We ran LAK on neutral Te<sub>W</sub> (next to 6 Te) in ordered W<sub>0.5</sub>Mo<sub>0.5</sub>S<sub>0.75</sub>Te<sub>1.25</sub> [Pm] (24-atom simulation cell) and found that its calculated E<sub>LUMO</sub> − E<sub>HOMO</sub> is 0.000 eV.

When a two-dimensional (2D) nanosheet of HfSn<sub>2</sub>Se<sub>6</sub> [C2/m] (layer number N = 1) is calculated with HSE06@PBE, the CBM depth below vacuum is 5.30 eV.

We ran GGA-PBE on TaNbMo3 [R3m] (remark: without LO-TO splitting) and found that its highest phonon wavenumber at q = 0 (without LO–TO splitting) is 237 cm-1.

We ran PBE0@PBE on the (110) surface of antifluorite K2PtCl6 [Fm-3m] (10.3 Å film) and found that its calculated VBM–CBM gap is 3.98 eV.

When Fe<sub>2</sub>Ni<sub>4</sub>LiZnAl<sub>4</sub> [Pm] is calculated with GGA-PBEsol, the electronic density of states near the Fermi level (within about 0.4 eV) is 0.647 states/eV per atom, the spin polarization near the Fermi level is -18.95 % and the maximum spin magnetic moment on a single atom is 1.365 μ_B.

We ran GGA-PBE on YScN<sub>2</sub>(010) [C2/m] (film thickness 8.3 Å) and found that its surface energy γ is 2.31 J/m^2.

We ran r²SCAN on AlCu(110) [P4/mmm] (film thickness 11.8 Å) (remark: doubtful: it includes the strain energy of another functional's geometry) and found that its surface energy γ is 1.21 J/m^2.

We ran GGA-PBE on a neutral N interstitial in RuO2 [P42/mnm] (24-atom cell, Ru-rich) (remark: doubtful: it includes the strain energy of another functional's geometry) and found that its E<sub>form</sub> is 3.89 eV.

When the (0001) surface of β-MoSi2 [P6222] (8.8 Å film) is calculated with HSE, the electron work function is 4.25 eV. In experiments on MoSi2 (I4/mmm), the work function is 4.5 eV (approximate mid-value of reported values).

We ran PBE+D3(BJ) on a two-dimensional (2D) nanosheet of ordered InSe<sub>0.5</sub>S<sub>0.5</sub> [P6<sub>3</sub>mc] (2L) and found that its mean nearest-neighbour (NN) spacing is 2.598 angstrom, its thickness between the outermost atoms is 13.54 angstrom and its average interlayer spacing is 8.255 angstrom.

When ZrSi2 [Cmcm] (under +1.2% of biaxial strain in the (001) plane) is calculated with GGA-PBE, the lattice parameter a is 3.750 angstrom, the b is 14.98 angstrom and the unit cell dimension c is 3.653 angstrom. Experimentally, ZrSi2 (Cmcm) has a = 3.698, b = 14.761, c = 3.665 Å (X-ray powder diffraction, on the paper's own axes).

We ran HSE on HfSiC<sub>2</sub> [P3m1] and found that its calculated widest band gap in the vicinity of the Fermi level is 1.829 eV and its calculated E<sub>LUMO</sub> − E<sub>HOMO</sub> is 1.829 eV.

We ran GGA-PBEsol on Ta<sub>3</sub>CP<sub>2</sub> [R32] and found that its formation enthalpy is -0.59 eV/atom.

We ran Stillinger-Weber (force field) on ordered Hg<sub>0.5</sub>Zn<sub>0.5</sub>Se<sub>0.5</sub>Te<sub>0.5</sub> [P3m1] and found that its elastic modulus C<sub>44</sub> is 20.05 GPa, its polycrystalline Poisson's ratio ν (Hill average) is 0.346, its longitudinal sound velocity v<sub>l</sub> (polycrystalline) is 3.380 km s⁻¹, its transverse elastic wave velocity in the polycrystal is 1.642 km s⁻¹ and its Debye temperature from elastic constants is 181.5 K.

We ran GGA-PBEsol on neutral V<sub>C</sub> in TaMoC<sub>2</sub> [P-6m2] (36-atom simulation cell) and found that its average outward movement of the atoms coordinating the defect site is 0.033 angstrom and its maximum host-atom displacement is 0.036 angstrom.

When neutral Sr<sub>i</sub> in PbSb2O6-type strontium metaantimonate [P-31m] (27-atom simulation cell) is calculated with GGA-PBE, the maximum host-atom displacement is 0.406 angstrom.